Simulation summary

1. (1 1 0) Ti<sub>5</sub>GeSi<sub>2</sub> surface in Cmcm, No. 63: r2SCAN γ<sub>surf</sub> 2.14 J/m^2
2. Fe<sub>3</sub>GaSn<sub>2</sub> in P6/mmm, No. 191: r2SCAN max. atomic moment 2.47 Bohr magnetons, magnetization 0.00 T, Fermi-level spin polarization magnitude 0.00 %, energy change from FM to the most stable non-FM ordering -15 meV per magnetic atom
3. BiScSe<sub>3</sub> in P2<sub>1</sub>/m, No. 11: DD-r²SCANH with spin-orbit coupling DD-r2SCANH minimum direct gap minus fundamental gap 0.34 eV
4. NbAu in Cmme, No. 67: G0W0@r²SCAN G0W0 quasiparticle lifetime of electrons 2 eV above the Fermi level 8.0 fs, G₀W₀ IMFP for 2 eV electrons 3.7 nm, G₀W₀ IMFP for 5 eV electrons 1.1 nm, quasihole lifetime at 2 eV from one-shot GW 6.8 fs, hot-hole inelastic mean free path λ<sub>h</sub> at 2 eV from one-shot GW 2.4 nm
5. RbAuS in Cmcm, No. 63: a photodiode's simulation (drift-diffusion, with HSE06's gap and carriers and r²SCAN+rVV10's spectrum) (remark: for evenly absorbed light, since the calculation absorbs none) PD bandwidth 0.68 GHz, J<sub>sat</sub> 106.0 A/cm²
6. Ag<sub>2</sub>MgGeTe<sub>4</sub> in I-4, No. 82: HSE06 calculated minimum direct band gap 1.12 eV
7. BeCN<sub>2</sub> in I-4m2, No. 119: r2SCAN enthalpy of formation -0.54 eV atom⁻¹
8. 1T-IrTe<sub>2</sub>: r2SCAN phonon-limited resistivity at 300 K along the most conductive direction (r2SCAN) 37.52 μΩ-cm, ρ<sub>max</sub>/ρ<sub>min</sub> over crystal directions in r2SCAN 2.08, electrical resistivity due to phonon scattering at 77 K, calculated with Ziman's formula and the r2SCAN functional 9.23 μΩ-cm, temperature coefficient of resistivity (TCR) due to electron-phonon scattering at 300 K, calculated with r2SCAN 0.346 % per K, Drude relaxation time at 300 K (r2SCAN) 4.8 fs, Drude plasma frequency calculated with r2SCAN 4.75 eV [measured: plasma energy = 4.84 eV (roughly, in the basal plane, at 300 K, by optical reflectance, on a single crystal)]
9. Ni5Pt3 in P4/mmm: r2SCAN ρ<sub>calc</sub> 14.60 g/cm3, E<sub>hull</sub> (compound itself excluded from the hull) 37 meV/atom, E<sub>coh</sub> per atom 5.09 eV atom⁻¹, D(E<sub>F</sub>) 1.09 per eV per atom
10. (0 0 1) n = 3 Ruddlesden-Popper Ca<sub>4</sub>Ti<sub>3</sub>O<sub>10</sub> surface: r²SCAN+rVV10 γ<sub>surf</sub> 1.08 J/m^2
11. GeMoO<sub>4</sub> in Cmmm, No. 65, temperature: 300: Boltzmann equation in the hybrid HSE06 mean ratio of phonon linewidth to phonon frequency at 300 K from the Boltzmann equation with HSE06 force constants 1.30 %, off-diagonal share of the lattice thermal conductivity at 300 K in an HSE06 BTE calculation 2.45 %
12. La<sub>2</sub>SnSe in I4<sub>1</sub>/amd, No. 141, temperature: 300, mass of: La, mass: 300.0: Boltzmann equation in r²SCAN, with La's mass set to 300 (remark: without scattering by electrons; metallic, and in good metals electrons carry most of the heat; the lattice part leaves out scattering by electrons, so may be too high) orientation-averaged phonon thermal conductivity at 300 K from the Boltzmann transport equation using r²SCAN and a modified mass for one element 5.45 W/(m·K), largest principal value of the r2SCAN BTE lattice thermal conductivity tensor at 300 K with the mass of one element artificially altered 5.70 W/(m·K), r2SCAN BTE phonon thermal conductivity κ<sub>ph</sub> in the direction of poorest heat conduction at 300 K, with one element assigned a different mass 4.95 W/(m·K), ratio of maximum to minimum directional lattice thermal conductivity at 300 K from the Boltzmann transport equation with r2SCAN and an altered atomic mass for one element 1.15, direction-averaged κ<sub>L</sub> at 300 K without isotope scattering (r2SCAN phonon BTE, modified atomic mass for one element) 5.48 W/(m·K), κ<sub>L</sub> along a at 300 K (BTE, r2SCAN, one element's mass modified) 5.70 W/(m·K)
13. CrB-type ThRu: r2SCAN atomic volume 22.3 A^3/atom
14. hexagonal BaZrSe<sub>3</sub>: r²SCAN+rVV10 ρ<sub>calc</sub> 5.45 g/cm3, E<sub>hull</sub> (compound itself excluded from the hull) 76 meV/atom, E<sub>coh</sub> per atom 5.15 eV atom⁻¹, D(E<sub>F</sub>) 0.04 per eV per atom
15. Ca3Ni2Sn7 in Cmmm: r²SCAN+rVV10, from the optical spectrum conduction-electron plasma energy 4.46 eV
16. Sc<sub>3</sub>P<sub>2</sub>Te in P6<sub>3</sub>/mmc, No. 194: the bands' velocities (r²SCAN, with PBEsol's spin-orbit correction) plasma frequency ω<sub>p</sub> (r²SCAN, with any spin-orbit correction) 3.04 eV
17. ordered MgSe<sub>0.5</sub>S<sub>0.5</sub> in R-3m, No. 166, temperature: 600, bands: hse06, carriers: electrons, doping: 19: derived from AMSET without the carriers' screening of phonons (r²SCAN's bands fitted to HSE06's, with spin-orbit coupling), and from the phonons' Boltzmann equation (r²SCAN+rVV10) peak n-type ZT at 600 K with the lattice thermal conductivity scaled from 300 K 0.135
18. Nb<sub>6</sub>InC<sub>4</sub> in Cmcm, No. 63: r2SCAN ρ<sub>calc</sub> 8.00 g/cm3, E<sub>hull</sub> (compound itself excluded from the hull) 100 meV/atom, E<sub>coh</sub> per atom 7.02 eV atom⁻¹, D(E<sub>F</sub>) 0.34 per eV per atom
19. Hf<sub>4</sub>GaN<sub>2</sub> in P6<sub>3</sub>/mmc, No. 194: Meep, on r²SCAN wire grid polarizer contrast ratio at 365 nm 26.2 dB, WGP transmission T (λ = 365 nm) 66 %
20. MgV<sub>2</sub>O<sub>5</sub> in Cmcm, No. 63: r²SCAN+rVV10 max. atomic moment 0.68 Bohr magnetons, magnetization 0.00 T, energy change from FM to the most stable non-FM ordering -4 meV per magnetic atom
21. Ca<sub>4</sub>CdS<sub>5</sub> in R3m, No. 160: HSE06 300 K lattice thermal conductivity (LTC) along a from the Peierls–Boltzmann equation using HSE06 7.87 W/(m·K), lattice contribution to the thermal conductivity along b at 300 K (Boltzmann transport, HSE06 hybrid functional) 7.87 W/(m·K), lattice part of the thermal conductivity parallel to c at 300 K (Boltzmann transport theory, HSE06 hybrid DFT) 2.78 W/(m·K), cutoff MFP giving half of the total lattice thermal conductivity at 300 K by the BTE with the HSE06 hybrid functional 20.6 nm, κ<sub>L</sub>,avg (300 K, isotopically pure, BTE, HSE06) 6.25 W/(m·K), relative contribution of four-phonon processes to the scattering of heat-carrying modes at 300 K, from the Boltzmann transport equation with HSE06 10.9 %
22. B1 AlN: Boltzmann equation in r²SCAN fractional contribution of intermode tunnelling to κ<sub>ph</sub> at T = 300 K from the phonon Boltzmann equation in r2SCAN 0.81 %, κ<sub>L</sub>,max/κ<sub>L</sub>,min at 300 K (r2SCAN, BTE) 1.00, smallest principal value of the lattice thermal conductivity tensor at 300 K from the Boltzmann transport equation with r²SCAN 75.33 W/(m·K), mean phonon Γ/ω at 300 K (r2SCAN BTE) 0.81 %, avg. lattice thermal conductivity (LTC) at 300 K with the r2SCAN meta-GGA 75.33 W/(m·K) [measured: AlN (P63mc): thermal conductivity = 180 W/(m K) (substrate ceramic)]
23. Bi6NbO12 in R-3: r2SCAN width of the hyperbolic energy window 0.13 eV, metric chroma (C*) 4, L* value 49, a* -2, CIE b* -4, smallest principal value of ħω_p 0.95 eV
24. MgMnTe2 in P-4m2: r2SCAN (remark: without LO-TO splitting) highest phonon wavenumber at q = 0 (without LO–TO splitting) 262 cm^-1